Simulation summary

With MEAM (force field), we obtain for TiPd₃ (#59) ((001)-plane biaxial strain: -1.5%) a volume of 14.7 Å³ per atom. Experiment gives unstrained TiPd3 (Pm-3m) a volume of 13.94 Å³/atom (diffraction).

Calculations on C₁₆H₆S₆ (#15) (P = 3 GPa) with r²SCAN+D3(BJ) yield a volume of 11.0 Å³ per atom. As measured, C16H6S6 (C2/c) at ambient pressure has a volume of 12.73 Å³/atom (160 K, diffraction).

Calculations on LiBGeS₄ (#82) with PET-MAD-S 1.6 (machine-learned potential) yield a formation energy of -0.74 eV per atom.

With optPBE-vdW, we obtain for Hf₅Pd (#65) a volume of 20.9 Å³ per atom.

Calculations on brookite TiO₂ (+6.75% [010]/[001] shear strain) with GFN1-xTB (tight binding) yield an energy relative to the unstrained cell of 8.450 meV/atom and a shear stress of 4.192 GPa.

With r²SCAN, we obtain for Cu2P2O7 (P21/c) (remark: doubtful) a hole mass (harmonic mean over directions) of 2.983 m_e.

With PBEsol, we obtain for CuInGa₄Se₈ (#111) a lattice constant a of 5.466 Å, a lattice constant c of 11.27 Å, a density of 5.370 g/cm³ and a mean distance to the nearest neighbour of 2.443 Å.

With HSE06, we obtain for KBa₂O₆Cl (#166) a computed smallest direct gap of 3.963 eV and a median energy of the optical transitions of 12.30 eV.

With r²SCAN+D3(BJ), we obtain for alpha-Bi2SeO5 (Aem2) (+3% biaxial strain in the (010) plane) a lattice constant a of 11.70 Å, a lattice constant b of 15.94 Å, a lattice constant c of 5.644 Å, a density of 7.281 g/cm³, a mean distance to the nearest neighbour of 1.927 Å and a shortest distance from Se to its first shell of neighbours of 1.701 Å. In experiments on Bi2SeO5 (Aem2), a = 11.425, b = 16.244, c = 5.487 Å (293 K, diffraction, on the paper's own axes).

Calculations on C4H6N6O3 (C2/c) (+2.4% biaxial strain in the (001) plane) with r²SCAN+D3(BJ) (remark: doubtful) yield a hole mass (harmonic mean over directions) of 4.845 m_e.

With EAM (force field), we obtain for CoNiPd2 (P-6m2) an elastic constant C44 of 38.95 GPa, a Poisson's ratio (Hill average) of 0.362, a longitudinal speed of sound in a polycrystal of 4.719 km/s, a transverse speed of sound in a polycrystal of 2.196 km/s and an elastic Debye temperature of 311.3 K.

With rVV10, we obtain for Ga₃N₂P (#155) (remark: doubtful) a hole mass (harmonic mean over directions) of 2.289 m_e.

With HSE06, we obtain for Pd2TeSe6 (P-31m) a computed band gap of 0.00 eV.

With LDA, we obtain for ordered W₀.₅Mo₀.₅S₀.₅SeTe₀.₅ (#156) ((0001)-plane biaxial strain: +2%) a computed band gap of 0.00 eV.

Calculations on spinel GeFe₂O₄ ((111)-plane biaxial strain: -1%) with r²SCAN yield a volume of 10.5 Å³ per atom. Experimentally, unstrained GeFe2O4 (Fd-3m) has a volume of 10.63 Å³/atom (diffraction).

With HSE06, we obtain for Rb₂CaMgSb₂ (#115) (in the Rb₂CaMgBi₂ lattice) (remark: doubtful) a hole mass (harmonic mean over directions) of 1.229 m_e.

Calculations on Sc₅SiSeS₃ (#8) (-3.6% equibiaxial strain in (010), other strain components zero) with r²SCAN yield a mean distance to the nearest neighbour of 2.534 Å, a shortest distance from Si to its first shell of neighbours of 2.520 Å and a longest distance from Si to its first shell of neighbours of 2.660 Å.

With r²SCAN, we obtain for PtAgCuAl (Pmmm) a density of states within about 0.2 eV of the Fermi level of 0.350 states/eV per atom and a mean Fermi velocity of 7.557 10⁵ m/s.

With r²SCAN, we obtain for Ti4MoGeSi2 (Imm2) (+1.2% biaxial strain in the (001) plane) a longest distance from Si to its first shell of neighbours of 2.908 Å and a strain normal to the (001) plane of -1.325 %.

With PET-OMAD-S+D3(BJ) (machine-learned potential), we obtain for Li₂SnI₄ (#1) (P1 ordering, 62% unlike pairs) a transverse speed of sound in a polycrystal of 1.303 km/s and an elastic Debye temperature of 139.4 K.

With PET-OMat-S (machine-learned potential), we obtain for Mn2Rh3Ge (P63/mmc) (remark: not the ground state; without LO-TO splitting) a highest zone-center phonon frequency of 342 cm⁻¹.

With AM05, we obtain for GaAlNSb (#10) (remark: doubtful) a density of states within about 0.2 eV of the Fermi level of 0.219 states/eV per atom.

With PBEsol, we obtain for Ra₂SH₂ (#139) a transverse speed of sound in a polycrystal of 1.565 km/s and an elastic Debye temperature of 180.7 K.

With OFR2, we obtain for LaNi4Al3 (R-3m) (remark: doubtful: it includes the strain energy of another functional's geometry) a formation energy of -0.56 eV per atom.

With PBEsol+D3(BJ), we obtain for K₃InF₆ (#87) a mean electron effective mass of 0.59 electron masses.

With r²SCAN+rVV10, we obtain for NbSn₂S₃Se₃ (#146) a density of 4.998 g/cm³, a mean distance to the nearest neighbour of 2.534 Å, a lattice constant a of 6.510 Å, a lattice constant c of 18.02 Å and a mean distance from the Nb site to its 6 nearest neighbours of 2.555 Å.

With PBEsol, we obtain for CsErS₂ (#166) a formation energy of -1.79 eV per atom.

With OFR2, we obtain for Fe7Pt (P4/mmm) a reflectance at 589 nm of 57.24 %, a refractive index at 589 nm of 3.034, an extinction coefficient at 589 nm of 3.480, a refractive index at 193 nm of 1.359 and an extinction coefficient at 193 nm of 1.890.

With r²SCAN, we obtain for Sr₃NbFe₂Se₉ (#164) a net magnetic moment of 0.56 μB per atom.

With r²SCAN+rVV10, we obtain for Ni₂Ga₂Se₅ (#164) a formation energy of -0.47 eV per atom.

With HSE06, we obtain for ZnAlNSe (#160) a computed band gap of 0.34 eV.

With r²SCAN+D3(BJ), we obtain for C₂H₂N₆O₄ (#14) (P = 6 GPa) (remark: doubtful) a mean electron effective mass of 4.64 electron masses.